Simulation summary

Be_Si in Cu₂HgSiS₄ [Pmn2₁] (1/4 substitution) was studied in EV93, where its theoretical widest gap in the density of states around EF equals 1.076 eV and its theoretical energy gap between occupied and unoccupied states equals 0.000 eV.
Within HSE06, Ba₂Ta₅O₉ [P4/mmm] is found to have a DOS near EF (about ±0.4 eV) of 0.100 states/eV per atom.
In_Ge in Ge₂N₂O [Cmc2₁] (1/16 substitution) was studied in r2SCAN-L, where its total magnetization of the cell equals 1 μB and its maximum local spin moment equals 0.217 μB.
Zn_Ag in Ba₅Ag₂Sn [Fmmm] (1/8 substitution) was studied in r²SCAN, where its DOS near EF (about ±0.4 eV) equals 0.911 states/eV per atom.
Zr₃In₂Ga [P4/mmm] was studied in PBEsol, where its stiffness matrix element C33 equals 157.6 GPa, its stiffness matrix element C44 equals 86.63 GPa, its polycrystalline Poisson's ratio ν (Hill average) equals 0.294, its aggregate compressional wave velocity VP equals 4.738 km/s, its S-wave velocity of the polycrystalline material equals 2.559 km/s and its Debye temperature derived from elastic moduli equals 312.1 K.
Within HISS, the (101̄1) Nb₆Ni₇ μ phase surface (8.2 Å thick layer) is found to have a workfunction of 4.16 eV.
Sc4ZrAg5 [P4/mmm] was studied in r2SCAN+D3(BJ)-ATM, where its cell volume per atom equals 19.7 Å^3/atom.
Within PBEsol, Ag_Pb (site 2 of 2) in Pb₃CdTe₄ [Cmmm] (1/12 substitution) is found to have a length of lattice vector a of 8.962 Å, a b-axis lattice constant of 12.65 Å, a c lattice constant of 4.458 Å, a mean dopant–neighbour distance over the 6 closest atoms of 3.123 Å and a relative change in volume per atom of -0.452 %.
Within HSE06, Cd_Y in YSc₂InN₄ [C2/m] (1/4 substitution) is found to have a theoretical widest gap in the density of states around EF of 2.068 eV and a theoretical energy gap between occupied and unoccupied states of 0.000 eV.
Within revTPSS, LaBiIn2O6 [Pmn21] (remark: doubtful: it includes the strain energy of another functional's geometry) is found to have a ΔEf of -1.97 eV/atom.
Na₂Li₂PbSb₂ [R3̄m] was studied in r²SCAN, where its ΔEf equals -0.52 eV/atom.
Within PBEsol, In₅As₂Sb₃ [C2/m] is found to have a cell volume per atom of 25.5 Å^3/atom.
LaPd₂ZnHg [F222] was studied in r²SCAN, where its cell volume per atom equals 20.9 Å^3/atom.
Neutral V_Te (site 5 of 10) in Ge₄Bi₃InTe₁₀ [Pm] (36 atoms per supercell) was studied in LDA, where its DOS near EF (about ±0.4 eV) equals 0.257 states/eV per atom.
Zn_Cd in CdHg₃Se₄ [I4̄2m] (1/4 substitution) was studied in HSE06 (remark: doubtful: it includes the strain energy of another functional's geometry), where its substitutional energy equals -0.15 eV.
Within PET-OMAD-S (machine-learned potential), Y₂SnS [I4₁/amd] is found to have a cell volume per atom of 24.9 Å^3/atom.
Within PBEsol+DMFT, Al substituting for Ni (6-fold site) in ScNi5 [P6/mmm] (10% Al) is found to have a maximum long-time d-shell magnetic moment in the paramagnetic phase of 0.143 μB and a maximum short-time (τ = 0) d-shell moment of 1.016 μB.
Within PBEsol+SOC, Re_Ta in wolframite-type GaTaO₄ [P2/c] (1/4 substitution) (remark: doubtful: the moment doesn't fit the electron count, so bands are partly filled on this k-mesh) is found to have a total magnetization of the cell of 1.876 μB, a maximum local spin moment of 1.334 μB and a maximum absolute site-resolved orbital moment m_orb of 0.283 μB.
Within HSE06, monoclinic ZrO₂ is found to have a theoretical widest gap in the density of states around EF of 5.288 eV and a theoretical energy gap between occupied and unoccupied states of 5.288 eV. As measured, it has a band gap of 5.3 eV.
Within PBEsol, neutral Pb_Te in Pb₄SSe₂Te [P2/m] (32 atoms per supercell) (remark: doubtful: the moment doesn't fit the electron count, so bands are partly filled on this k-mesh) is found to have a theoretical energy gap between occupied and unoccupied states of 0.000 eV.
Neutral V_Sr in BaSrFe₂O₆ [P4/mmm] (40 atoms per supercell) was studied in HSEsol, where its total magnetization of the cell equals 30 μB and its maximum local spin moment equals 3.603 μB.
Ti₆PdAu [Pm3̄] was studied in LDA, where its DOS near EF (about ±0.4 eV) equals 1.262 states/eV per atom.
Within r²SCAN, a neutral Rh vacancy (next to 12 Rh) in YRh7 [Fm-3m] (32-atom cell, Y-rich) is found to have an energy of formation of 2.66 eV.
Neutral V_Mg (next to 5 Mg, 8 Ni and 1 Sc) in Mg₃ScNi₄ [P4/mmm] (32-atom supercell, elemental reference states) was studied in LDA (remark: doubtful: it includes the strain energy of another functional's geometry), where its energy of formation equals 2.96 eV.